{"formula": "ScMgB", "sg": "P3̄m1", "xc": "r2SCAN", "plasma energy in r2SCAN [eV]": 4.29, "resistivity at 300 K of a square wire 8 nm wide in r2SCAN [μΩ cm]": 24.7, "phonon-limited resistivity at 77 K by Ziman's formula in r2SCAN [μΩ cm]": 1.41, "rise of the phonon-limited resistivity with temperature at 300 K in r2SCAN [% per K]": 0.443, "Drude lifetime of the electrons at 300 K in r2SCAN [fs]": 14.2, "ratio of the highest to the lowest resistivity by direction in r2SCAN": 2.18}
{"formula": "BaMg3Pd2", "sg": "P6/mmm", "xc": "PBEsol", "calculated band gap [eV]": 0.00}
{"formula": "ScCuCd (303̄2)", "sg": "P6̄2m", "xc": "PBEsol", "work function [eV]": 3.79}
{"formula": "germanium dichloride (GeCl₂)", "sg": "P2₁/c", "xc": "rev-vdW-DF2", "density [g/cm³]": 2.87}
{"formula": "Ta₃W₂NiSi₃", "sg": "Amm2", "xc": "r²SCAN with spin-orbit coupling", "mean spin splitting at the Fermi level in r2SCAN [meV]": 84}
{"formula": "Li₂BaSi", "sg": "Pmmn", "measured": "volume = 25.00 Å³/atom (diffraction)", "xc": "r2SCAN", "volume [Å³/atom]": 24.8}
{"formula": "WAl₄", "sg": "Cm", "xc": "r2SCAN", "magnetic moment [μB/atom]": 0.00}
{"formula": "Li₃MnCuAs₂", "sg": "P6₃mc", "xc": "r2SCAN", "formation energy [eV/atom]": -0.60}
{"formula": "Li₂AgCuTe₂", "sg": "Pmc2₁", "xc": "r²SCAN+rVV10", "volume [Å³/atom]": 20.4}
{"formula": "ScPtAl", "sg": "Pnma", "xc": "PBE", "magnetic moment [μB/atom]": 0.00}
{"formula": "B2 ZrZn", "xc": "isotropic Eliashberg theory in PBEsol", "superconducting temperature by isotropic Eliashberg theory [K]": 0.0}
{"formula": "chalcopyrite TlCuSe₂", "xc": "HSE06 with spin-orbit coupling", "band gap by HSE06 with spin-orbit coupling [eV]": 0.00, "topological band gap by HSE06 [eV]": 0.00}
{"formula": "YBi2O3Cl3", "sg": "C2/m", "xc": "r²SCAN+D4", "calculated band gap [eV]": 4.05}
{"formula": "PrAlO3", "sg": "R-3c", "xc": "r2SCAN", "remark": "4f moments left out", "magnetic moment [μB/atom]": 0.00}
{"formula": "trirutile zinc tantalate", "measured": "ZnTa2O6 (Pbcn): volume = 11.32 Å³/atom (diffraction)", "xc": "r2SCAN", "volume [Å³/atom]": 11.5}
{"formula": "iodine monochloride (ICl)", "sg": "Pnma", "measured": "ICl (P21/c): volume = 35.72 Å³/atom (diffraction)", "xc": "r²SCAN+D4", "volume [Å³/atom]": 33.1}
{"formula": "zinc thiogallate (ZnGa₂S₄)", "sg": "P4̄2m", "xc": "r2SCAN", "mean lattice thermal conductivity with one isotope of each element at 300 K by the Boltzmann equation in r2SCAN [W/(m K)]": 16.60, "share of the heat-carrying phonons' scattering that is by four-phonon collisions at 300 K by the Boltzmann equation in r2SCAN [%]": 7}
{"formula": "TiReTc₂", "sg": "I4/mmm", "xc": "PBEsol", "logarithmic mean energy of the phonons that couple [meV]": 16.8, "London penetration depth without defects [nm]": 58, "coherence length without defects [nm]": 29, "spread of the superconducting gap over the Fermi surface [%]": 43, "product of λ and the phonons' mean square energy [meV²]": 340}
{"formula": "sodium lutetium fluoride (NaLuF₄)", "sg": "Cmc2₁", "xc": "r²SCAN+rVV10", "density [g/cm³]": 4.69, "cohesive energy [eV/atom]": 5.39}
{"formula": "SrGa₂I₄", "sg": "C2/m", "xc": "DD-RSH-CAM with spin-orbit coupling", "calculated band gap [eV]": 3.00}
{"formula": "1T-zirconium diselenide", "case": "temperature: 300", "xc": "Boltzmann equation in PET-MAD, on a structure that the potential relaxed and DFT didn't", "mean lattice thermal conductivity at 300 K by the Boltzmann equation in a learned potential [W/(m K)]": 7.46, "mean lattice thermal conductivity with one isotope of each element at 300 K by the Boltzmann equation in a learned potential [W/(m K)]": 7.56, "mean width of the phonons, as a share of their frequency, at 300 K by the Boltzmann equation in a learned potential [%]": 2.2, "share of the lattice thermal conductivity that is tunnelling between modes at 300 K by the Boltzmann equation in a learned potential [%]": 1, "share of the heat-carrying phonons' scattering that is by four-phonon collisions at 300 K by the Boltzmann equation in a learned potential [%]": 8, "free path beyond which half of the heat is carried at 300 K by the Boltzmann equation in a learned potential [nm]": 60.5}
{"formula": "K₂(BH₄)Cl", "sg": "P4̄m2", "xc": "HSE06", "calculated least direct gap [eV]": 7.06}
{"formula": "CuSnNbS₅", "sg": "P2₁/m", "xc": "r²SCAN+rVV10", "density-of-states mass of the electrons [mₑ]": 1.27, "electron mass in the lightest direction [mₑ]": 0.26, "electrons' distance to the next band at their edge [eV]": 0.10, "density-of-states mass of the holes [mₑ]": 2.71, "hole mass in the lightest direction [mₑ]": 0.56, "hole mass in the heaviest direction [mₑ]": 7.82}
{"formula": "Cs₂VOF₅", "sg": "Imm2", "xc": "r²SCAN+rVV10", "volume [Å³/atom]": 23.9}